DFT results

formula, space group, system, measured, method, remark, result
Cs2PdSi5S12, I4/mcm, -, -, HSE, -, calculated band gap Eg 3.21 eV
Zr₈O₁₅H₂, Pmm2, -, -, r²SCAN, -, magnetic moment per atom 0.00 μB per atom
KHf₃N₄, P6₃/mmc, -, -, r²SCAN+rVV10, -, E_f -1.70 eV per atom
LiCdInI₃Br, Pnma, -, -, r²SCAN, -, V/N 33.8 Å³ per atom
scandium aluminate (101̄0), P6₃/mmc, -, -, r²SCAN, -, surface energy 1.39 J/m2
CoRh₂Zn, P4/mmm, -, -, r²SCAN, -, magnetic moment per atom 0.93 μB per atom
MnP-type ZrTe, Pnma, (101) surface, -, r²SCAN, "on (101), nearest to Zr", "Ea(N₂* dissociation, r2SCAN) 1.57 eV; r2SCAN TS energy for N₂ dissociation relative to the gas-phase molecule and clean surface -0.33 eV"
scandia, R3̄c, -, "Sc2O3 (Ia-3): band gap = 5.7 eV; Sc2O3 (body-centred cubic, Ia-3): density = 3.864 g/cm³", HSE, -, calculated lowest direct bandgap 6.19 eV; calculated density 3.94 g/cm3; formation energy with respect to competing phases 40 meV per atom
tephroite (manganese(II) orthosilicate), -, -, "density = 4.11 g/cm³ (orthorhombic, 298 K)", HSE, -, calculated lowest direct bandgap 3.78 eV; calculated density 4.13 g/cm3; formation energy with respect to competing phases -25 meV per atom
Zn₂Al, I4/mmm, -, -, r²SCAN, -, magnetic moment per atom 0.00 μB per atom
Sr₂Sc₂O₅, C2/m, H interstitial, -, "r²SCAN, against HSE06's band edges", -, "donor transition level below the conduction band minimum 1.83 eV; depth of the defect's deepest level from the nearer band edge 1.83 eV; defect acceptor level above the valence band edge 3.43 eV; ΔE_form(H_i, q = +1, EF = E_VBM) for a H₂ gas reservoir -2.01 eV"
Li₅Cd₂GaGe₂O₁₀, P2₁, -, -, r²SCAN, -, E_f -1.98 eV per atom
NiPtO₃ (011̄2), R3̄, "on: cation, u: Ni 6", -, r²SCAN+U with 6 eV on Ni, -, E_ads(NH₃) on a metal or metalloid ion -2.49 eV
K₃Sr₂Ca₂Bi₃F₂₀, Cmmm, -, -, r²SCAN, -, calculated band gap Eg 5.18 eV
Zn₂PCl (211), I4̄2d, -, -, r²SCAN, -, surface energy 0.50 J/m2
CaZrN2, R-3m, "neutral N vacancy, N-rich", -, r²SCAN, -, formation energy 3.14 eV
KCu₅Si₃, Cmcm, -, -, r²SCAN, -, E_f -0.02 eV per atom
WTe₃O₁₂, P2₁, treated as non-magnetic, -, r²SCAN+rVV10, -, calculated density 6.39 g/cm3; E_coh 4.41 eV per atom
Lu2Hf3N6, C2/m, -, -, GGA-PBEsol, -, rigidity modulus 138 GPa; tensile modulus 334 GPa
potassium trimolybdate, C2/c, -, volume = 16.02 Å³/atom (diffraction), r²SCAN0, -, V/N 16.1 Å³ per atom
Ti8W17Al7, Fm-3m, (110) surface, -, r²SCAN, -, surface energy 2.44 J/m2
Ti₅N₇, P4/mmm, -, -, r²SCAN, -, V/N 10.2 Å³ per atom
HgCd3O4, Pmn21, neutral Cd vacancy, -, r²SCAN, -, change in total supercell magnetisation on introducing a vacancy 0.00 Bohr magnetons
Hf5Ga2C3, R-3m, -, -, r²SCAN, -, V/N 15.5 Å³ per atom
Er₅OsGe₃, P6₃/mcm, "neutral Os vacancy, μ_Os at the Os-rich limit", -, r²SCAN, -, formation energy -1.37 eV
CoSc₂SbI₂ (112̄0), P3m1, treated as non-magnetic, -, r²SCAN+rVV10, -, surface energy 0.89 J/m2
Ni₆Ag₃Cd₂In₁₃ (0001), P3m1, slab: large, -, "learned potential, on a structure that it relaxed and DFT didn't", -, "MLIP adsorption energy of C (MLIP-relaxed structure, no DFT relaxation) 4.46 eV; CH₃ adsorption energy from a machine learning potential (structure relaxed with that potential, not DFT) 0.64 eV; adsorption energy difference (C minus CH₃) from a machine-learning interatomic potential at its own optimized geometry without DFT reoptimization 3.82 eV"
Ba₂AcAlO₅, I4/mcm, -, -, HSE, -, calculated lowest direct bandgap 5.06 eV; calculated density 7.05 g/cm3; formation energy with respect to competing phases 74 meV per atom
Ag₁₀GaAl₅F₂₈, P1̄, -, -, r²SCAN+rVV10, -, calculated density 5.56 g/cm3; formation energy with respect to competing phases 6 meV per atom; E_coh 4.37 eV per atom
NaGdAg₆V₈O₈F₃₂, P1, -, -, r²SCAN, -, E_f -2.69 eV per atom
InGa3Sb4, P-43m, -, -, r²SCAN+rVV10, -, calculated density 5.61 g/cm3; formation energy with respect to competing phases 12 meV per atom; E_coh 3.04 eV per atom
Ba9Pd6N2, R-3, (3-1-21) surface, -, r²SCAN, -, surface energy 0.48 J/m2